Simulation summary

Formula, Symmetry, Case, measured, Functional, Remark, Result
Zn₃Cd₂In₂S₈, "F222, orthorhombic", -3.6% biaxial strain in the (001) plane, -, PET-OMat-S+D3(BJ) (machine-learned potential), -, mean atomic volume 22.1 Å^3/atom
cubic indium nitride, -, at 5 GPa, InN (P63mc) at ambient pressure: volume = 15.39 Å³/atom (diffraction), LAK, -, mean atomic volume 15.7 Å^3/atom
AgF, P63/mmc, -, AgF (Fm-3m): volume = 14.89 Å³/atom (diffraction), PBEsol+D3(BJ), doubtful: it relaxed to a cell whose proportions differ from the given one's by over 8%, mean atomic volume 13.1 Å^3/atom
Be2SnGeSb2As2, C2, -, -, DFT-PBEsol, without LO-TO splitting, ω_max(Γ) 525 cm⁻¹
Hg₄Zn₂S₃Se₃, "P3m1, trigonal", -0.75% biaxial strain in the (0001) plane, -, DFT-r2SCAN, without LO-TO splitting, ω_max(Γ) 318 cm⁻¹
Ba₃Y, "Fm-3m, cubic", -, -, AM05, -, mean density of states in a window of roughly ±0.2 eV centred on E_F 1.244 states/eV per atom; mean magnitude of the group velocity on the Fermi surface 2.763 10⁵ m/s
AgNCO, "Cmcm, orthorhombic", -0.8% biaxial strain in the (010) plane, -, r²SCAN+D3(BJ), -, longest center-to-vertex distance in the N coordination polyhedron 1.230 Å
Cs2H2FCl3, Fmm2, +1.2% uniaxial strain along [100], -, DFT-r2SCAN, -, "total energy per atom referenced to zero strain 0.170 meV per atom; σ (uniaxial, tension positive) 0.162 GPa"
TaPd, "P4/mmm, tetragonal", -, -, DFT-r2SCAN, -, theoretical VBM–CBM gap 0.00 eV
Cs₂Ga₂BiAsO, "Cm, monoclinic", -, -, r²SCAN+rVV10, -, electron effective mass m* 0.26 m0
Rb₂MgICl₃, "Immm, orthorhombic", -, -, DFT (LDA), -, E_form -1.92 eV atom⁻¹
SbGa₃Se₄Te₂, "Cm, monoclinic", -, -, DFT-HSE06, -, ⟨d⟩ from the Sb site to its 4 NNs 2.879 Å
As₄Se₄IBr₃, "Cm, monoclinic", -, -, MACE-MPA-0+D3(BJ) (machine-learned potential), -, E_form -0.40 eV atom⁻¹
Cu₄HfTe₄, "I-42m, tetragonal", -, -, r²SCAN+SOC, -, E_form -0.35 eV atom⁻¹
InGaPAs, "P3m1, trigonal", -, -, PET-OMAD-S (machine-learned potential), -, elastic modulus C44 26.90 GPa; Hill-averaged Poisson ratio 0.281; H_V (empirical estimate) 4.833 GPa; polycrystalline longitudinal sound velocity 4.582 km s⁻¹; transverse wave speed c_T in a polycrystalline solid 2.528 km s⁻¹; Debye temperature derived from elastic moduli 290.5 K
FeNi2Te4, C2/m, at 2.5 GPa, -, DFT-PBEsol, -, mean atomic volume 18.7 Å^3/atom
Nb₂PtCu, "I4/mmm, tetragonal", -, -, DFT-r2SCAN, -, E_form -0.31 eV atom⁻¹
Ni₇Al, "I4/mmm, tetragonal", +0.75% biaxial strain in the (100) plane, -, MS-B86bl, -, net magnetization 0.45 μB per atom
MgZnTe₂, "P-4m2, tetragonal", +1% biaxial strain in the (100) plane, -, AM05, -, theoretical VBM–CBM gap 1.56 eV
InAl₂As₂Bi, "P3m1, trigonal", -, -, DFT-r2SCAN, -, mean atomic volume 27.6 Å^3/atom
MgAuZn₂Se₄, "I-42m, tetragonal", -, -, DFT-HSE06, without LO-TO splitting, ω_max(Γ) 277 cm⁻¹
A-type Y2O3, P-3m1, +1.6% biaxial strain in the (0001) plane, -, PET-MAD-S 1.6 (machine-learned potential), -, total energy per atom referenced to zero strain 6.166 meV per atom; average of the two in-plane principal stresses (tension taken as positive) 4.401 GPa
Mg3La, I4/mmm, -, -, DFT-r2SCAN, -, basal-plane resistivity due to electron-phonon scattering at 300 K 55.67 μΩ cm; phonon-induced electrical resistivity in the c direction at 300 K 46.37 μΩ cm; e-ph coupling constant 0.379; 300 K electron mean free path 5.375 nm
Ca₂BiInS₅, "Cmc2₁, orthorhombic", -, -, DFT-r2SCAN, -, theoretical min. direct gap 2.224 eV
YPtAuAg, I-4m2, +0.5% uniaxial strain along [001], -, DFT (LDA), -, "mean density of states in a window of roughly ±0.2 eV centred on E_F 0.313 states/eV per atom; mean magnitude of the group velocity on the Fermi surface 6.305 10⁵ m/s; total energy per atom referenced to zero strain 0.167 meV per atom; σ (uniaxial, tension positive) 0.690 GPa"
GeC, P42/mnm, -, -, DFT-r2SCAN, -, lowest optical-branch frequency at the BZ center (negative for an imaginary mode) 81.38 cm⁻¹
Ag₂CuAl₃, "Cmmm, orthorhombic", -, -, DFT-r2SCAN, -, mean atomic volume 15.4 Å^3/atom
Hf₂PdN, "R-3m, rhombohedral", -, -, DFT-r2SCAN, doubtful: two programs disagree under PBEsol, E_form -1.17 eV atom⁻¹
W₅Nb₃, "Pm, monoclinic", -, -, PBEsol+DMFT, -, theoretical VBM–CBM gap 0.00 eV
In2AlAs2Sb, I-4m2, at 1.5 GPa, -, DFT-r2SCAN, -, lattice parameter a 4.288 Å; unit-cell parameter c 18.13 Å; ρ_calc 5.264 g/cm3; mean nearest-neighbour (NN) spacing 2.583 Å; shortest As nearest-neighbour distance 2.490 Å; longest center-to-vertex distance in the As coordination polyhedron 2.635 Å
K5H4I, Immm, -, -, DFT-PBEsol, without LO-TO splitting, ω_max(Γ) 690 cm⁻¹
AlInGa2N2As2, Pm, +3% biaxial strain in the (001) plane, -, PBEsol+D3(BJ), -, mean density of states in a window of roughly ±0.2 eV centred on E_F 0.025 states/eV per atom